Calculated properties

Calculations on Co on the Li site (Co_Li) (site 2 of 5) in Li₄WO₅ [P1̄] (1-in-16 replacement) with r2SCAN+rVV10 yield a theoretical widest gap near the Fermi level of 1.151 eV and a theoretical gap between filled and empty levels of 1.043 eV. When undoped Li4WO5 (P-1) is measured, the optical gap is 4.12 eV (powder, absorption onset in UV-Vis diffuse reflectance). With MACE-MPA-0 (machine-learned potential), we obtain for Fe₁₆IrAu [C2/m] a transverse speed of sound in a polycrystal of 2.879 km/s and an elastic Debye temperature of 413.2 K. With r²SCAN, we obtain for BaTiP₂ [P4/nmm] a lattice constant a of 4.732 Å, a lattice constant c of 9.161 Å, a density of 4.002 g/cm³, a mean distance to the nearest neighbour of 2.568 Å and a mean distance from P to its nearest neighbour of 2.376 Å. With GGA-PBEsol, we obtain for BaCo₂B₂ [I4/mmm] a volume of 14.5 Å³/atom. With rev-vdW-DF2, we obtain for the Ti₂Nb₅Mo (100) surface [I4/mmm] (film thickness 4.6 Å) a density of states within about 0.2 eV of the Fermi level of 1.431 states/eV per atom. Calculations on a free-standing 2D crystal of HfTiSSe₃ [Pm] (layer count 1) with r2SCAN+D3(BJ) yield an electron affinity of 5.45 eV. Calculations on a neutral B interstitial in HfV2P [Cmcm] (24-atom cell) with LDA yield a density of states within about 0.4 eV of the Fermi level of 0.577 states/eV per atom. Calculations on Pd on the Ga site (Pd_Ga) in β-GaSe (1-in-16 replacement) with PBEsol+DMFT yield a largest lasting moment of a d shell in the paramagnet of 0.079 μB and a largest instantaneous moment of a d shell of 0.717 μB.